DFT results

Compound & Space group & System & Functional & Remark & Result & measured \\
\hline
HfTi2N3 & P-3m1, No. 164 & - & PET-OMAD-S (machine-learned potential) & - & wavenumber of the lowest-lying optical phonon at the Brillouin zone centre (negative if imaginary) 139.7 1/cm & - \\
(11-20)-oriented B2NP surface & R3m, No. 160 & 5.8 Å film & DFT (PBEsol) & - & electron affinity χ 4.27 eV & - \\
(110)-oriented Cs2TiCl4Br2 surface & Imm2, No. 44 & 12.0 Å film & DFT (PBEsol) & - & calculated bandgap 1.78 eV & - \\
Pb2ZrTiO6 & I4mm, No. 107 & - & DFT (PBE) & - & calculated bandgap 2.28 eV & - \\
CuZnSe2 & R3m & (11-20) surface, 7.8 Å film & PW91 & doubtful: it includes the strain energy of another functional's geometry & surface energy 0.36 J/m2 & - \\
TaMo & - & (100)-oriented film, about 10 Å thick & vdW-DF-cx & - & WF 4.06 eV & - \\
Si4GeC & Pm, No. 6 & - & DFT (PBEsol) & doubtful & D(E) averaged from about 0.4 eV below to about 0.4 eV above EF 0.189 states/eV per atom & - \\
Sn3Ge5 & Pmc21, No. 26 & - & r2SCAN meta-GGA & - & D(E) averaged from about 0.4 eV below to about 0.4 eV above EF 0.052 states/eV per atom & - \\
(010)-oriented CdZnO2 surface & Pmc21, No. 26 & 18.2 Å film & HSE06@PBE & - & calculated lowest direct band-gap energy E_dir 1.454 eV & - \\
(100)-oriented SnGe surface & Pmm2, No. 25 & 15.3 Å film, hydrogen-capped & DFT (PBE) & - & D(E) averaged from about 0.2 eV below to about 0.2 eV above EF 0.015 states/eV per atom & - \\
Bi2Te & P-3m1 & - & DFT (PBE) & - & cell length a 4.449 Å; unit-cell parameter c 24.91 Å & - \\
ZnSnBr6 & R3 & sheet, 1 layer & HSE06@PBE & - & calculated lowest direct band-gap energy E_dir 3.111 eV & - \\
In2Ga2As3Sb & R3m & (11-20) surface, 4.2 Å film & r2SCAN meta-GGA & - & valence band maximum below the vacuum level 5.29 eV & - \\
(10-10)-oriented wurtzite AlSb surface & - & 7.6 Å film & DFT (PBE) & - & electron affinity χ 3.82 eV & AlSb (zincblende, F-43m): electron affinity = 3.65 eV \\
B8C4Te3Se & - & two-dimensional structure & DFT (PBEsol) & doubtful & D(E) averaged from about 0.4 eV below to about 0.4 eV above EF 0.219 states/eV per atom & - \\
Cs3Rb5Pb2Cl12 & R32, No. 155 & - & PET-MAD-S 1.6+D3(BJ) (machine-learned potential) & - & bulk modulus 17 GPa & - \\
(10-10)-oriented epsilon-TaN surface & P-62m, No. 189 & 12.0 Å film & DFT (PBEsol) & - & surface energy 2.98 J/m2 & - \\
Rb2PbCl6 & Fm-3m, No. 225 & neutral point defect V_Rb, 36-atom cell, from the pure elements & DFT (PBEsol) & doubtful: the cell's symmetry or starting geometry may have kept it from a lower structure & E_form 5.40 eV & - \\
Ga3AlAs2P2 & Cm & - & HSE06@PBE & - & calculated bandgap 2.02 eV & - \\
(11-20)-oriented wurtzite AlP surface & - & 7.7 Å film & DFT (PBEsol) & - & electron affinity χ 4.08 eV & - \\
rock-salt HfC & Fm-3m & Zr substituting for Hf, 1 in 16 & DFT (PBEsol) & doubtful: it includes the strain energy of another functional's geometry & energy of substitution 0.18 eV & - \\
TaC & F-43m & - & DFT (PBEsol) & - & volume per atom 13.8 Å^3/atom & TaC (Fm-3m): volume = 11.04 Å³/atom (diffraction) \\
MgAl3B8 & Pmmm, No. 47 & neutral point defect V_Al (site 2 of 2), 48-atom cell, from the pure elements & DFT-LDA & doubtful: it includes the strain energy of another functional's geometry & E_form 1.08 eV & - \\
Sr4HfZrTi2O12 & I4/mmm, No. 139 & - & DFT-LDA & doubtful & directional harmonic mean hole mass ⟨1/mh*⟩⁻¹ 1.269 m_e & - \\
Bi2O2Se & I4/mmm & - & DFT (PBEsol) & - & calculated bandgap 0.42 eV & - \\
CrFeTe2 & P-3m1, No. 164 & - & SevenNet-l3i5 (machine-learned potential) & - & formation enthalpy -0.02 eV atom⁻¹ & - \\
HfTaSe4 & C2/m, No. 12 & two-dimensional structure, 1 layer & PET-OMAD-S (machine-learned potential) & doubtful: it includes the strain energy of another functional's geometry & formation enthalpy -1.03 eV atom⁻¹ & - \\
(110)-oriented B2 MgSc surface & Pm-3m, No. 221 & 15.1 Å film & DFT (PBEsol) & - & D(E) averaged from about 0.2 eV below to about 0.2 eV above EF 1.392 states/eV per atom & - \\
Ni8GeSi3 & Pm, No. 6 & point defect Co_Ni (site 5 of 8), 1 in 16 & DFT (PBEsol) & - & energy of substitution 0.05 eV & - \\
rhombohedral Al4C3 & - & neutral point defect C_i, 28-atom cell, C-rich & PBEsol+D3(BJ) & doubtful: it includes the strain energy of another functional's geometry & E_form 3.71 eV & - \\
InGaN2 & P-4m2, No. 115 & point defect Si_Ga, under -2% of biaxial strain in the (001) plane, 1 in 8 & DFT (PBEsol) & doubtful: it includes the strain energy of another functional's geometry & energy of substitution -1.12 eV & - \\
BaSrHf2O6 & Cmmm, No. 65 & - & optB88-vdW & - & conduction-band effective mass 0.49 m_e & - \\